Computed values

formula; space group; functional; remark; result; experimental value
monoclinic Ca2NiRhO6 (calcium nickel rhodium oxide); C2/m, no. 12; HSE; -; theoretical least direct gap 1.01 eV; -
rhombohedral Na3Rh3SnO8 (sodium rhodium tin oxide); R-3m, no. 166; HSE; -; "theoretical least direct gap 3.13 eV; theoretical band gap with spin-orbit coupling 3.14 eV; theoretical least direct gap with spin-orbit coupling 3.14 eV"; -
KNaLaCl5; C2/c; r²SCAN+rVV10; -; theoretical least direct gap 5.05 eV; -
monoclinic K2SrPuBr6 (potassium strontium plutonium bromide); P21/c, no. 14; r²SCAN+U; -; "theoretical least direct gap 0.75 eV; theoretical band gap with spin-orbit coupling 0.36 eV"; -
monazite praseodymium(III) phosphate; -; HSE; 4f levels left out; theoretical least direct gap 7.50 eV; -
CaSn2O5; P-1; HSE; -; "theoretical least direct gap 3.66 eV; theoretical band gap with spin-orbit coupling 3.51 eV; theoretical least direct gap with spin-orbit coupling 3.66 eV"; -
Y6CoBr10; P-1; HSE; -; theoretical least direct gap 0.86 eV; -
hexagonal AgBiTeSe; P63mc, no. 186; HSE; -; "theoretical least direct gap 1.29 eV; theoretical band gap with spin-orbit coupling 0.44 eV; theoretical least direct gap with spin-orbit coupling 0.44 eV"; -
monoclinic C10H10N8; P21/c, no. 14; HSE; -; "theoretical least direct gap 2.15 eV; theoretical band gap with spin-orbit coupling 2.12 eV"; -
monoclinic RhH2F6; C2/c, no. 15; HSE; -; theoretical least direct gap 2.50 eV; -
rhombohedral ordered Sr0.5Ca0.5Y2S4; R3m, no. 160; r²SCAN+rVV10; -; theoretical least direct gap 2.87 eV; -
Ba2LaZnSe5; Cmc21; HSE; -; theoretical least direct gap 0.98 eV; -
CdUBr6; C2/m; HSE; -; theoretical least direct gap 3.01 eV; -
EuGe3I8; P3m1; r²SCAN+rVV10; -; "theoretical least direct gap 0.30 eV; theoretical band gap with spin-orbit coupling 0.14 eV"; -
trigonal Cs2LiAlH6 (cesium lithium aluminum hydride); P-3m1, no. 164; r²SCAN; -; theoretical least direct gap 3.33 eV; -
monoclinic Na2Sr5Cl12 (sodium strontium chloride); C2/m, no. 12; HSE; -; "theoretical least direct gap 6.10 eV; theoretical band gap with spin-orbit coupling 6.07 eV"; -
orthorhombic ordered Rb0.5Li0.5TbS2; Cmcm, no. 63; HSE; 4f levels left out; theoretical least direct gap 2.86 eV; -
monoclinic MnAs4S7; C2/m, no. 12; HSE; -; theoretical least direct gap 1.11 eV; -
orthorhombic holmium manganite; Pnma, no. 62; r²SCAN+U; 4f levels left out; theoretical least direct gap 0.54 eV; HoMnO3 (P63cm): optical gap 1.35 eV (powder, absorption edge)
rhombohedral CrGeSe3; R-3, no. 148; HSE; -; theoretical least direct gap 1.92 eV; -
CdFeCl14; P1; HSE; -; theoretical least direct gap 0.75 eV; -
trigonal CsSrNdBr6 (cesium strontium neodymium bromide); P-31c, no. 163; HSE; 4f levels left out; theoretical least direct gap 5.70 eV; -
cubic Y2GeSe4; Fd-3m, no. 227; HSE; -; "theoretical least direct gap 1.65 eV; theoretical band gap with spin-orbit coupling 1.59 eV"; -
monoclinic Al2SnOCl6; P21/c, no. 14; HSE; -; "theoretical least direct gap 4.98 eV; theoretical band gap with spin-orbit coupling 4.83 eV; theoretical least direct gap with spin-orbit coupling 4.88 eV"; -